Calculated properties

formula, space group, case, observed, functional, remark, volume [Å³/atom]
Pb2MgNSb, "P4/mmm, tetragonal", -, -, PET-OMat-S (machine-learned potential), -, 23.5
carbon dioxide (CO2), "Pbcn, orthorhombic", at 3 GPa, "CO2 (Pa-3) at ambient pressure: volume 14.82 Å³/atom (150 K, diffraction)", HSE06+D3, -, 12.4
methylammonium hexafluorosilicate (C2H12F6N2Si), "C2/c, monoclinic", at 3 GPa, -, HSE06+D3(BJ), doubtful: this method may have relaxed the cell to another structure than the given one, 8.0
CoPt2Pd5, I4/mmm, spins alternating (001) planes, -, DFT-r2SCAN, -, 14.7
C4H8N2O3, "P2_1, monoclinic", at 1 GPa, "C4H8N2O3 (P21) at ambient pressure: volume 8.03 Å³/atom (90 K, diffraction)", HSE06+D3, -, 7.6
V4Re3, R-3m, -, -, SG4, -, 13.5
zirconium trisulfide (ZrS3), "P2_1/m, monoclinic", -, -, GFN1-xTB (tight binding), doubtful: it relaxed to a cell whose proportions differ from the given one's by over 8%, 19.0
Ga4N2PAs, P3m1, P3m1 order with 30% unlike pairs, -, DFT-PBEsol, -, 16.0
SnZr3Se6Te2, P3m1, at 4.5 GPa, -, rev-vdW-DF2, -, 24.1
TaMn2Ga, P4/mmm, -, -, SCAN, -, 13.3
ordered PbSe0.5Te0.5, "Fd-3m, cubic", -, -, DFT-HSE06, -, 31.8
La2Zn5Ga3, "P-4m2, tetragonal", -, -, DFT (LDA), -, 18.5
Fe6GaTl, "P4/mmm, tetragonal", +1.5% biaxial strain in the (001) plane, -, DFT-r2SCAN, -, 13.3
Mg7Sn, "P-6m2, hexagonal", -, -, DFT-r2SCAN, -, 22.4
KNbO3, Amm2, at 5 GPa, KNbO3 (Amm2) at ambient pressure: volume 12.94 Å³/atom (diffraction), DFT-r2SCAN, -, 12.6
Hf2Ag2ZnF14, "C2/m, monoclinic", at 2.5 GPa, -, DFT-PBEsol, -, 13.7